Computed values

Task: estimate the DFT (LDA) result for the (100) surface of VGeSb (P4/nmm) (5.4 Å film).
Answer: computed band gap 0.00 eV

Task: estimate the HSE06+D3(BJ) result for a two-dimensional structure of monoclinic AsP (#12) (5 layers).
Answer: computed band gap 0.00 eV
In the lab, bulk AsP (alloy, Cmce) shows a band gap of 0.23 eV (FTIR absorption).

Q: What does DFT-HSE06 give for the (001) surface of Nb2Ni7 (C2/m) (5.9 Å film)?
A: The computed band gap is 0.00 eV.

Task: estimate the DFT-PBEsol result for orthorhombic La3AlO (#63).
Answer: computed band gap 0.00 eV

Task: estimate the DFT-HSE06 result for orthorhombic ordered Sn0.75Si0.25O2 (#21).
Answer: computed band gap 3.51 eV

Task: estimate the DFT-PBEsol result for orthorhombic ordered Sr0.5Ca1.5Ge (010) (#26) (9.0 Å film).
Answer: computed band gap 0.16 eV

Task: estimate the DFT-HSE06 result for monoclinic Na2YScSe4 (#10).
Answer: computed band gap 2.44 eV

Q: What does DFT-HSE06 give for the (11-20) surface of SrY2S3 (P-3m1) (5.9 Å film)?
A: The computed band gap is 0.00 eV.

Q: What does PBEsol+DMFT give for a two-dimensional structure of monoclinic TiCo2Se3 (#11) (2 layers)?
A: The computed band gap is 0.00 eV.

Task: estimate the HISS result for a (110)-oriented slab of HfZr2Ag (about 9 Å thick, with Nb for the outermost Zr).
Answer: computed band gap 0.00 eV

Q: What does DFT (LDA) give for orthorhombic CsAlH2 (#63)?
A: The computed band gap is 0.77 eV.

Task: estimate the DFT (LDA) result for a (111)-oriented slab of IrRh3 (about 11 Å thick, with Sb for the outermost Ir).
Answer: computed band gap 0.00 eV

Q: What does DFT-HSE06 give for tetragonal YScIn2N4 (#119)?
A: The computed band gap is 2.11 eV.

Q: What does DFT-HSE06 give for Nb2VNi (Ama2)?
A: The computed band gap is 0.00 eV.

Task: estimate the DFT-PBEsol result for orthorhombic Sc2Pd2Ga (100) (#71) (4.3 Å film).
Answer: computed band gap 0.00 eV

Task: estimate the r2SCAN+rVV10 result for tetragonal SnSe (110) (#87) (12.1 Å film).
Answer: computed band gap 1.43 eV
When bulk SnSe (orthorhombic GeS type, Pnma) is measured, the band gap is 0.9 eV.